Simulation summary

AM05 predicts that hexagonal Mg3S2Te (space group P63mc) has a volume of 26.6 Å³/atom. DFT-PBEsol gives CuNiSbS3 (space group P212121) (+1% biaxial strain in the (001) plane) a volume of 18.0 Å³/atom. DFT (LDA) gives hexagonal CCoN2 (space group P63/mmc) a volume of 8.3 Å³/atom. non-SCC DFTB (tight binding) predicts that moganite (SiO2) (space group C2/c) (+3% uniaxial strain along [100]) has a volume of 13.0 Å³/atom. In experiments on unstrained SiO2 (C2/c), the volume is 12.67 Å³/atom (298 K, diffraction). DFT-PBEsol predicts that trigonal SZn (space group P3m1) (biaxially strained by +2% in the (10-10) plane) has a volume of 19.6 Å³/atom. When unstrained SZn (16-layer polytype, P63mc) is measured, the volume is 19.78 Å³/atom (diffraction). DFT-r2SCAN gives NbWC2 (space group Pmm2) a volume of 11.0 Å³/atom. DFT-PBEsol predicts that rhombohedral CdH12O9Te (space group R3) has a volume of 9.2 Å³/atom. PET-OMat-S (machine-learned potential) predicts that tetragonal CdSe5Sn4 (space group I4/mmm) has a volume of 27.1 Å³/atom. DFT-PBEsol predicts that tetragonal Au4Sc3 (space group I4/mmm) has a volume of 18.8 Å³/atom. DFT-r2SCAN predicts that SiSn (space group P3m1) has a volume of 27.2 Å³/atom. WC predicts that FeCoIn (space group I4mm) has a volume of 13.9 Å³/atom. DFT-HSE06 predicts that cubic Laves phase Al2La (space group Fd-3m) has a volume of 22.5 Å³/atom. DFT-HSE06 gives orthorhombic Ag3InPd3Sb (space group Imm2) (biaxially strained by -1.2% in the (010) plane) a volume of 17.4 Å³/atom. DFT-PBEsol predicts that SrLa2SnO6 (space group R-3) has a volume of 15.5 Å³/atom. PET-OMat-S (machine-learned potential) gives Ti4Ni4GeSi3 (space group Pm) (+1% uniaxial strain along [100]) a volume of 13.4 Å³/atom. DFT-HSE06 predicts that BaPb2Te3 (space group P-3m1) (+1% biaxial strain in the (0001) plane) has a volume of 37.8 Å³/atom.